DFT results

BaCa2H5F (P-62m)
functional: r2SCAN meta-GGA
formation energy: -1.2 eV/atom

Na2Cu(SO4)2 (P-1)
functional: r²SCAN+U+rVV10
calculated energy gap: 2.4 eV

MoB2O6 (Pmn21), (010) surface
functional: r²SCAN+U
surface formation energy: 0.3 J/m2

fergusonite lanthanum orthoniobate(010), against: InP
functional: band alignment (HSE06, as a correction to r²SCAN)
HSE06 conduction band offset relative to InP: 1.68 eV
HSE06 VBO for holes coming from InP: 2.30 eV
limiting energy barrier from InP at the lowest-energy facet with the HSE06 hybrid functional: 1.68 eV

Ti<sub>5</sub>Al<sub>4</sub>Si (P4/m)
functional: r2SCAN meta-GGA
average energy of a set of vacancies: 1.78 eV

lanthanum dititanate pyrochlore
functional: r²SCAN+U
bulk modulus B: 189 GPa

YScOSe2 (Pnma)
functional: r2SCAN meta-GGA
shear modulus: 43 GPa
E: 109 GPa

LiAg2SbS4 (I-4), neutral Ag vacancy
functional: r²SCAN+rVV10
vacancy-induced change in total magnetic moment: 0.00 Bohr magnetons

NiCu<sub>4</sub>C<sub>4</sub> (P-3m1)
functional: r2SCAN meta-GGA
bulk modulus B: 93 GPa

Hg<sub>2</sub>GeO<sub>4</sub> (Fddd)
functional: r2SCAN meta-GGA
shear modulus: 21 GPa
E: 58 GPa

sulvanite-type copper vanadium telluride (P-43m), neutral Cu-site vacancy (v<sub>Cu</sub>), Cu-rich
functional: r²SCAN+rVV10
E<sub>f</sub>: 0.8 eV

Bi<sub>7</sub>RuO<sub>8</sub>(NO<sub>3</sub>)<sub>8</sub> (P2)
functional: r²SCAN+rVV10
largest atomic magnetic moment: 3.17 Bohr magnetons
magnetization: 0.10 T

Th3Ni3Sb4 (I-43d), (100) surface, no spin
functional: r2SCAN meta-GGA
remark: may be polar
surface formation energy: 1.4 J/m2

AlSi<sub>3</sub>N (Cc)
functional: HSE06 hybrid DFT
calculated energy gap: 1.2 eV

Ge<sub>7</sub>Se<sub>12</sub>F<sub>4</sub> (I-4)
functional: HSE06+D3
average volume per atom: 24 A^3/atom

Ba26ScO26N (I4mm)
functional: r²SCAN0
formation energy: -2.7 eV/atom

SrLa<sub>2</sub>TaS<sub>6</sub>Cl (P2<sub>1</sub>)
functional: r2SCAN meta-GGA
formation energy: -2.1 eV/atom

vanadium dioxychloride (Ima2)
functional: r²SCAN+rVV10
net magnetization: 0.0 μ_B/atom

CoGe (P6/mmm)
functional: r2SCAN meta-GGA
average volume per atom: 13 A^3/atom

α-zinc diphosphide
functional: HSE06 hybrid DFT
calculated energy gap: 2.1 eV
measured: band gap = 2.18 eV (single crystal, 293 K)

Na<sub>2</sub>Li<sub>3</sub>Fe<sub>5</sub>O<sub>10</sub> (Pna2<sub>1</sub>)
functional: r²SCAN+U+rVV10
bulk modulus B: 85 GPa

Ca2MgSc2HfO8 (P21/c), (012) surface
functional: r2SCAN meta-GGA
remark: may be polar
surface formation energy: 1.6 J/m2

TiAs2O7 (C2/c), neutral O vacancy, O-rich
functional: r2SCAN meta-GGA
E<sub>f</sub>: 1.8 eV

AlIrCl<sub>6</sub> (R3)
functional: the study of doping limits (r²SCAN+rVV10, against HSE06's band edges)
p-type doping limit relative to the valence band maximum: -1.25 eV
n-type doping limit below the conduction band minimum: 0.80 eV

antifluorite dirubidium selenide
functional: r2SCAN meta-GGA
calculated energy gap: 2.2 eV

CaNdAlO<sub>4</sub>(010) (Cmcm)
functional: the study of adsorption in HSE06 (starting from r²SCAN's structures)
OH adsorption energy (HSE06): 1.52 eV

Ce9Cu2O20 (I41/a)
functional: r²SCAN+U
bulk modulus B: 181 GPa

Pd4Ag3Hg (C2/m)
functional: r2SCAN meta-GGA
calculated density: 12.07 g cm⁻³
formation energy ΔE<sub>cp</sub> relative to the most competing phases: 23 meV per atom
cohesive energy per atom: 3.29 eV/atom
D(E<sub>F</sub>): 0.41 per eV per atom

PdSbP (P2<sub>1</sub>3)
functional: r2SCAN meta-GGA
formation energy: -0.3 eV/atom

beta-Ca2SiO4 (P21/c)
functional: evGW0 from r²SCAN
lowest direct quasiparticle bandgap at the evGW₀ level: 8.23 eV

lutetium tungstate (R-3c), Cu in an interstitial position (Cu<sub>i</sub>)
functional: the study of a defect (r²SCAN, against HSE06's band edges)
E<sub>f</sub>(defect) at E<sub>F</sub> = (E<sub>V</sub> + E<sub>C</sub>)/2 for the most favorable chemical potentials: 0.96 eV
Cu_i formation energy (E<sub>F</sub> at midgap, elemental Cu reference): 0.96 eV

Li2ZnSiTe4 (I-4)
functional: r²SCAN+rVV10
net magnetization: 0.0 μ_B/atom